monoclinic Hf3O8Zr in C2/m, #12
functional: DFT-LDA
me*: 0.75 m0

orthorhombic Al2CuRu in Cmme, #67, +2.4% uniaxial strain along [100]
functional: DFT (PBEsol)
volume per atom: 13.3 Å3/atom

tetragonal CHf3N3Ti in P4mm, #99
functional: DFT-LDA
calculated bandgap: 0.00 eV

monoclinic AgAu4 in C2/m, #12
functional: EAM (force field)
volume per atom: 16.9 Å3/atom

BiSbTe2 in P3m1, +2.4% uniaxial strain along [1-100]
functional: PBE+D3(BJ)
calculated bandgap: 0.00 eV

monoclinic HfN3Zr2 in P2/m, #10
functional: PET-MAD-S 1.6 (machine-learned potential)
volume per atom: 12.0 Å3/atom

AuInAs2 in P4/mmm
functional: DFT (PBE)
frequency of the lowest Γ-point optical mode (negative values denote imaginary frequencies): -76.30 1/cm

tetragonal BaHf2O6Sr in P4/mmm, #123, +1% uniaxial strain along [001], other dimensions held
functional: DFT (PBE)
me*: 0.49 m0

monoclinic GeSb2SnTe5 in Cm, #8, +2% biaxial strain in the (010) plane
functional: PET-OMat-S (machine-learned potential)
volume per atom: 34.8 Å3/atom

orthorhombic In2PSb in Pmn21, #31
functional: PET-MAD-S 1.6 (machine-learned potential)
Voigt–Reuss–Hill shear modulus: 24.86 GPa
E_VRH: 64.32 GPa

orthorhombic Ag2AlCo2GaO6 in Pmm2, #25, +1.2% biaxial strain in the (001) plane
functional: DFT (PBE)
remark: not the ground state
a: 3.394 Å
lattice constant b: 3.891 Å
c: 10.75 Å
crystallographic density Dx: 6.154 g cm⁻³
nearest-neighbor distance averaged over all atoms: 2.009 Å
minimum first-shell distance around Ga: 1.891 Å

rhombohedral N7NbTi4Zr2 in R-3m, #166, at 12 GPa
functional: PET-MAD-S 1.6 (machine-learned potential)
volume per atom: 10.0 Å3/atom

rhombohedral AlFeLa2O6 in R-3, #148, -4.5% uniaxial strain along [0001]
functional: DFT (PBEsol)
a: 5.438 Å
c: 12.41 Å
crystallographic density Dx: 7.157 g cm⁻³
nearest-neighbor distance averaged over all atoms: 2.002 Å
minimum first-shell distance around O: 1.883 Å
longest O bond length in the first coordination shell: 1.912 Å

Pb2GeSn in Pmm2
functional: DFT (PBEsol)
formation energy per atom: 0.24 eV per atom

Heusler Ni2MnSn in Fm-3m, -2.25% biaxial strain in the (111) plane
functional: DFT (PBEsol)
magnetic moment per atom: 0.98 μB/atom
experiment: unstrained Ni2MnSn (Fm-3m): saturation moment per atom = 1.012 μB (saturation magnetisation)

monoclinic GeHfN8Si4 in Pm, #6
functional: HSE06@PBE
calculated bandgap: 4.07 eV

triclinic Ba3MoO9V2 in P1, #1
functional: r2SCAN meta-GGA
max. atomic spin moment ms: 1.760 μB

tetragonal O6SnSr2Ta in P4/mmm, #123
functional: DFT-LDA
volume per atom: 13.2 Å3/atom

ScInAl2O6 in R3, +2% biaxial strain in the (10-10) plane
functional: DFT (PBEsol)
calculated bandgap: 3.35 eV

orthorhombic germanium selenide in Pnma, #62, on the lattice of GeS
functional: r2SCAN+rVV10
Voigt–Reuss–Hill shear modulus: 31.35 GPa
E_VRH: 78.40 GPa
Poisson's ratio νH in the Hill approximation: 0.251

monoclinic As2Ga3Sb in Cm, #8
functional: HSE06 hybrid DFT
calculated Eg (direct): 0.732 eV

rhombohedral FeNaO6Y2 in R-3, #148
functional: DFT-LDA
max. atomic spin moment ms: 2.332 μB
harmonic mean of the directional hole effective masses: 0.841 m0

orthorhombic HZO in Pmmn, #59
functional: revTPSS
calculated Eg (direct): 4.349 eV

monoclinic O6Sn5 in P21/c, #14, +2% uniaxial strain along [001]
functional: PBE+D3(BJ)
strain-induced change in total energy: 1.353 meV per atom
uniaxial stress (tension positive): 1.345 GPa